Computed values

* NbTiN₂ [Pmc2₁], lattice fixed to that of NbMoN₂: r²SCAN λe-ph 0.608, electronic mean free path ℓ at 300 K 2.594 nm
* Pt₇Ga [Fm3̄m], lattice fixed to that of Rh₇Ga: r²SCAN λe-ph 0.388, electronic mean free path ℓ at 300 K 5.624 nm
* In₂NAs [P3m1], +1.5% (101̄0) biaxial strain: GGA-PBEsol λe-ph 0.313, electronic mean free path ℓ at 300 K 9.128 nm
* WPtRh [I4mm]: GGA-PBEsol (remark: doubtful) λe-ph 0.449
* W4C3 [Cmmm], on the lattice of V4C3: GGA-PBEsol λe-ph 0.703, electronic mean free path ℓ at 300 K 4.522 nm
* ScAgGa [Imm2]: r²SCAN λe-ph 0.231, electronic mean free path ℓ at 300 K 9.423 nm
* Ti₄O [Pm3̄m]: r²SCAN λe-ph 0.386, electronic mean free path ℓ at 300 K 4.198 nm
* IrAu3 [Pm-3m], on the lattice of IrPd3: r²SCAN λe-ph 0.263, electronic mean free path ℓ at 300 K 11.61 nm
* Ta₃W [Immm]: r²SCAN λe-ph 0.536, electronic mean free path ℓ at 300 K 6.389 nm
* molybdenum (Mo), +1% strain along the [110] axis, no transverse cell relaxation: r²SCAN λe-ph 0.425, electronic mean free path ℓ at 300 K 12.96 nm [observed: unstrained Mo (bcc, Im-3m): electron–phonon coupling constant = 0.41 (by McMillan's formula, from McMillan equation with mu* = 0.13)]
* TaRuAgNi [Pmmm]: r²SCAN λe-ph 0.097, electronic mean free path ℓ at 300 K 30.84 nm
* CaNi₃ZnAl [P2/m]: r²SCAN λe-ph 0.261, electronic mean free path ℓ at 300 K 8.525 nm
* NbVW2 [F-43m]: GGA-PBEsol (remark: doubtful: two programs disagree under PBEsol) λe-ph 0.397
* V2Al [Fmmm]: r²SCAN λe-ph 0.540, electronic mean free path ℓ at 300 K 4.370 nm
* full-Heusler ScPd₂Sn: GGA-PBEsol λe-ph 0.752, electronic mean free path ℓ at 300 K 3.389 nm [observed: electron–phonon coupling constant = 0.52 (polycrystal, by McMillan's formula, inverted McMillan formula from Tc and the Debye temperature)]
* W₆AlSi [Pm3̄]: r²SCAN λe-ph 0.526, electronic mean free path ℓ at 300 K 5.836 nm
* TaMo [Amm2]: r²SCAN λe-ph 0.398, electronic mean free path ℓ at 300 K 9.173 nm
* VW [Fd-3m], 2 + 2 superlattice: r²SCAN λe-ph 0.471, electronic mean free path ℓ at 300 K 7.705 nm
* Y2Si3 [Fdd2]: r²SCAN λe-ph 0.409, electronic mean free path ℓ at 300 K 5.385 nm
* nickel trialuminide (NiAl₃) [Cmcm]: r²SCAN λe-ph 0.320, electronic mean free path ℓ at 300 K 13.79 nm
* HfSe [P6₃/mmc]: GGA-PBEsol (remark: doubtful) λe-ph 0.253
* LaZnSi [Imma]: r²SCAN λe-ph 0.327, electronic mean free path ℓ at 300 K 6.366 nm
* Sc₂RuAl [Fm3̄m]: r²SCAN λe-ph 0.314, electronic mean free path ℓ at 300 K 6.768 nm
* B2 RhGa: r²SCAN λe-ph 0.264, electronic mean free path ℓ at 300 K 14.28 nm
* Hf₂Ge [I4/mcm]: r²SCAN (remark: doubtful: two programs disagree under PBEsol) λe-ph 0.290
* MgIn₃ [Pm3̄m]: GGA-PBEsol λe-ph 0.526, electronic mean free path ℓ at 300 K 12.84 nm
* C54 titanium disilicide: r²SCAN λe-ph 0.298, electronic mean free path ℓ at 300 K 12.12 nm
* titanium monoarsenide (TiAs) [P6₃/mmc], +1.5% uniaxial strain parallel to [112̄0]: r²SCAN λe-ph 0.199, electronic mean free path ℓ at 300 K 6.314 nm
* NbMoSi₂ [Imm2], lattice fixed to that of NbMoAs₂: GGA-PBEsol λe-ph 0.503, electronic mean free path ℓ at 300 K 4.212 nm
* CaZnIn [C2/m]: r²SCAN λe-ph 0.359, electronic mean free path ℓ at 300 K 9.236 nm
* NiSiGe [F4̄3m]: r²SCAN λe-ph 0.324, electronic mean free path ℓ at 300 K 11.34 nm
* NbV₂ [Fd3̄m]: r²SCAN (remark: doubtful) λe-ph 1.272, electronic mean free path ℓ at 300 K 1.388 nm